compound  space group  case  functional  result  observed
HfNiGe2  Pmc21  -  PBE  lattice constant a 3.128 Å; lattice constant b 6.739 Å; lattice constant c 6.286 Å; density 9.585 g/cm³; mean distance to the nearest neighbour 2.508 Å; shortest distance from Ni to its first shell of neighbours 2.410 Å  -
Na2LiCo3O6  C2/m  -  PBE  lattice constant a 13.14 Å; lattice constant b 2.906 Å; lattice constant c 6.066 Å; density 4.877 g/cm³; mean distance to the nearest neighbour 2.014 Å; β of the conventional cell 106.7 °  -
AuHgSn8  C222  -1.6% uniaxial strain along [100]  PBE  lattice constant a 6.646 Å; lattice constant b 12.12 Å; lattice constant c 6.747 Å; density 8.232 g/cm³; mean distance to the nearest neighbour 2.930 Å; shortest distance from Hg to its first shell of neighbours 3.015 Å  -
InGaAl4As6  C222  biaxially strained by +1.2% in the (001) plane  r2SCAN  lattice constant a 5.819 Å; lattice constant b 17.40 Å; lattice constant c 5.684 Å; density 4.283 g/cm³; mean distance to the nearest neighbour 2.483 Å; shortest distance from In to its first shell of neighbours 2.618 Å  -
LaY3Mn4O12  P-42m  -  PBE+U  lattice constant a 5.477 Å; lattice constant c 7.821 Å  -
Ca4Bi2O  I4/mmm  -1.5% strain applied along the [001] axis  PBEsol  lattice constant a 4.714 Å; lattice constant c 16.12 Å; density 5.511 g/cm³; mean distance to the nearest neighbour 2.662 Å; shortest distance from Bi to its first shell of neighbours 3.172 Å; longest distance from Bi to its first shell of neighbours 3.350 Å  unstrained Ca4Bi2O (I4/mmm): a = 4.719 Å
YSeH  P-6m2  -  PBE  lattice constant a 3.844 Å; lattice constant c 3.917 Å; density 5.596 g/cm³; mean distance to the nearest neighbour 2.466 Å; shortest distance from Y to its first shell of neighbours 2.219 Å; longest distance from Y to its first shell of neighbours 2.219 Å  a = 3.833 Å
NaBiS2  R-3m  -  PBEsol  lattice constant a 4.014 Å; lattice constant c 20.17 Å; density 5.243 g/cm³; mean distance to the nearest neighbour 2.841 Å  -
Nb2O3Se  P3m1  -  PBE+D3(BJ)  lattice constant a 3.065 Å; lattice constant c 10.44 Å; density 6.117 g/cm³; mean distance to the nearest neighbour 2.172 Å; shortest distance from O to its first shell of neighbours 2.052 Å; longest distance from O to its first shell of neighbours 2.332 Å  -
HfNiSi2  Pmn21  biaxially strained by +0.5% in the (001) plane  PBEsol  lattice constant a 3.849 Å; lattice constant b 5.644 Å; lattice constant c 5.107 Å; density 8.780 g/cm³; mean distance to the nearest neighbour 2.443 Å; shortest distance from Ni to its first shell of neighbours 2.360 Å  -
In3PAsSb  P3m1  -  PBEsol  lattice constant a 4.355 Å; lattice constant c 10.71 Å; density 5.401 g/cm³; mean distance to the nearest neighbour 2.622 Å  -
ScV3ZnO8  Cc  -  PBE+U  lattice constant a 5.961 Å; lattice constant b 10.36 Å; lattice constant c 9.647 Å; β of the conventional cell 90.70 °  -
ordered Hf0.25Zr0.75Se2  P-3m1  biaxially strained by +1.6% in the (0001) plane  PBE+D3(BJ)  lattice constant a 7.588 Å; lattice constant c 6.007 Å; density 6.008 g/cm³; mean distance to the nearest neighbour 2.687 Å; shortest distance from Hf to its first shell of neighbours 2.681 Å; longest distance from Hf to its first shell of neighbours 2.681 Å  -
Sn2GeSiO8  Cmmm  -  PBE  lattice constant a 6.428 Å; lattice constant b 6.566 Å; lattice constant c 6.071 Å; density 6.041 g/cm³; mean distance to the nearest neighbour 1.881 Å; shortest distance from Sn to its first shell of neighbours 2.044 Å  -
In2AsSb  P3m1  +3% biaxial strain in the (0001) plane  PBE  lattice constant a 4.661 Å; lattice constant c 7.342 Å; density 5.125 g/cm³; mean distance to the nearest neighbour 2.765 Å; shortest distance from In to its first shell of neighbours 2.697 Å; longest distance from In to its first shell of neighbours 2.887 Å  -
InGa3Al4N8  Cm  -  r2SCAN  lattice constant a 21.38 Å; lattice constant b 3.184 Å; lattice constant c 5.541 Å; density 4.959 g/cm³; mean distance to the nearest neighbour 1.912 Å; β of the conventional cell 105.0 °  -
Ba2TiSnO6  Pmm2  +0.8% strain applied along the [001] axis  r2SCAN  lattice constant a 4.061 Å; lattice constant b 8.081 Å; lattice constant c 4.154 Å; density 6.543 g/cm³; mean distance to the nearest neighbour 2.140 Å; shortest distance from Ti to its first shell of neighbours 1.834 Å  -
InGa2Al3N6  P3m1  -2% uniaxial strain along [0001]  PBEsol  lattice constant a 3.214 Å; lattice constant c 15.34 Å; density 5.074 g/cm³; mean distance to the nearest neighbour 1.914 Å; shortest distance from N to its first shell of neighbours 1.860 Å; longest distance from N to its first shell of neighbours 2.157 Å  -
Pb5S3Se2  R-3m  +1.5% biaxial strain in the (0001) plane  PBEsol  lattice constant a 4.289 Å; lattice constant c 50.89 Å; density 7.926 g/cm³; mean distance to the nearest neighbour 2.993 Å; shortest distance from Se to its first shell of neighbours 3.046 Å; longest distance from Se to its first shell of neighbours 3.049 Å  -
AlN  -  -3% strain applied along the [11-20] axis  PBE  lattice constant a 3.125 Å; lattice constant c 5.044 Å; density 3.255 g/cm³; mean distance to the nearest neighbour 1.885 Å; shortest distance from N to its first shell of neighbours 1.885 Å; longest distance from N to its first shell of neighbours 1.910 Å  unstrained AlN (2H, P63mc): density 3.26 g/cm³; unstrained AlN (P63mc): a = 3.111, c = 4.978 Å
K3BiMn2O6  Fddd  -  PBE+U  lattice constant a 7.293 Å; lattice constant b 9.636 Å; lattice constant c 20.52 Å  -
VPtS4  P2/m  at a pressure of 0.5 GPa  PBE+D3(BJ)  lattice constant a 5.081 Å; lattice constant b 3.399 Å; lattice constant c 5.969 Å; density 6.029 g/cm³; mean distance to the nearest neighbour 2.370 Å; shortest distance from Pt to its first shell of neighbours 2.380 Å  -
Ga5PAs2Sb2  R3m  -  PBEsol  lattice constant a 4.104 Å; lattice constant c 50.31 Å; density 5.249 g/cm³; mean distance to the nearest neighbour 2.464 Å  -
TmMn4Cu3O12  Im-3  -  PBE+U  lattice constant a 7.400 Å  -